{"formula": "NbCuCs2Se4", "sg": "#70", "case": "(100) surface, 5.7 Å film", "xc": "DFT (PBEsol)", "calculated minimum direct energy gap [eV]": 0.236}
{"formula": "MoWO4", "sg": "#8", "case": "isolated sheet, 1 layer", "xc": "HSEsol", "calculated minimum direct energy gap [eV]": 2.534}
{"formula": "CdGeI6", "sg": "P312", "case": "sheet, 1 layer", "xc": "r²SCAN+D3(BJ)", "calculated minimum direct energy gap [eV]": 0.582}
{"formula": "w-boron nitride", "case": "(11-20) surface, 7.7 Å film", "xc": "HSEsol", "calculated minimum direct energy gap [eV]": 5.612, "expt.": "BN (hexagonal (layered), P63/mmc): smallest direct gap 6.42 eV (film, 300 K, photocurrent excitation spectroscopy)"}
{"formula": "β-lead(II) oxide", "case": "isolated sheet, 3 layers", "xc": "r²SCAN+D3(BJ)", "calculated minimum direct energy gap [eV]": 2.930, "expt.": "bulk PbO (P4/nmm): smallest direct gap 2.84 eV (300 K, optical absorption)"}
{"formula": "ZnHgTe2", "sg": "#160", "case": "(11-20) surface, 11.1 Å film", "xc": "HSEsol", "calculated minimum direct energy gap [eV]": 1.565}
{"formula": "wurtzite aluminum nitride", "case": "(10-10) surface, 8.1 Å film", "xc": "HSE06@PBE", "calculated minimum direct energy gap [eV]": 3.918, "expt.": "bulk AlN (P63mc): band gap 6.28 eV"}
{"formula": "Pb2SSe", "sg": "#166", "xc": "PBE0@PBE", "calculated minimum direct energy gap [eV]": 1.367, "expt.": "PbS0.5Se0.5 (alloy, Fm-3m): band gap 0.33 eV (300 K)"}
{"formula": "β-indium monoselenide", "case": "isolated sheet, 2 layers", "xc": "LDA (VWN)", "calculated minimum direct energy gap [eV]": 1.022, "expt.": "InSe (P63/mmc): band gap 1.34 eV (as the energy of the lowest free exciton, at 17 K, by optical absorption, on a single crystal)"}
{"formula": "2H-CdI2", "sg": "P-3m1", "case": "sheet, 3 layers", "xc": "HSE06@PBE", "calculated minimum direct energy gap [eV]": 3.367, "expt.": "CdI2 (P63mc): smallest direct gap 3.8 eV (at an unstated temperature, by optical reflectivity, on a single crystal)"}
{"formula": "Sn3Ge5S4Se4", "sg": "#6", "case": "isolated sheet, 1 layer", "xc": "PBE0@PBE", "calculated minimum direct energy gap [eV]": 2.280}
{"formula": "alpha-germanium selenide", "sg": "#62", "case": "isolated sheet, 2 layers", "xc": "HSE06@PBE", "calculated minimum direct energy gap [eV]": 1.447, "expt.": "GeSe (Pnma): smallest direct gap 1.52 eV (nanostructure, 4 layers, diffuse reflectance)"}
{"formula": "Al2BAs3", "sg": "#156", "case": "(11-20) surface, 3.8 Å film", "xc": "HSE06@PBE", "calculated minimum direct energy gap [eV]": 2.272}
{"formula": "MgSiN2", "sg": "P3m1", "case": "(11-20) surface, 4.7 Å film", "xc": "PBE0@PBE", "calculated minimum direct energy gap [eV]": 3.538, "expt.": "MgSiN2 (Pna21): smallest direct gap 6.35 eV (film, optical transmittance)"}
{"formula": "gallium arsenide", "case": "(110)-oriented slab, about 10 Å thick, with Sb for the outermost As", "xc": "DFT (PBEsol)", "calculated minimum direct energy gap [eV]": 0.668}
{"formula": "tantalum pentoxide", "case": "(010)-oriented slab, about 13 Å thick", "xc": "HSE03", "calculated minimum direct energy gap [eV]": 3.054}
{"formula": "BeZnO2", "sg": "I-42d", "xc": "HSE06@PBE", "calculated minimum direct energy gap [eV]": 4.438}
{"formula": "PbSiGe2", "sg": "R3m", "case": "(11-20) surface, 4.2 Å film", "xc": "RPBE", "calculated minimum direct energy gap [eV]": 0.652}
{"formula": "wurtzite ZnO", "sg": "P63mc", "case": "(10-10) surface, 5.6 Å film", "xc": "HSE06@PBE", "calculated minimum direct energy gap [eV]": 3.003, "expt.": "bulk ZnO (P63mc): band gap 3.4 eV"}
{"formula": "SnHfO4", "sg": "#11", "case": "(010) surface, 5.2 Å film", "xc": "HSE06@PBE", "calculated minimum direct energy gap [eV]": 3.600}
{"formula": "yttrium tantalate", "sg": "#119", "xc": "DFT (PBEsol)", "calculated minimum direct energy gap [eV]": 3.024, "expt.": "YTaO4 (C2/c): optical gap 5.0 eV (single crystal, absorption edge from Tauc plots of polarized transmittance)"}
{"formula": "cadmium selenide", "case": "(110)-oriented slab, about 9 Å thick", "xc": "r²SCAN+D3(BJ)", "calculated minimum direct energy gap [eV]": 1.786}
{"formula": "SnSi3", "sg": "#156", "case": "(11-20) surface, 6.0 Å film, hydrogen-capped", "xc": "HSEsol", "calculated minimum direct energy gap [eV]": 2.985}
{"formula": "Ge5Si", "sg": "#156", "case": "(11-20) surface, 8.1 Å film, hydrogen-capped", "xc": "r²SCAN+rVV10", "calculated minimum direct energy gap [eV]": 1.465}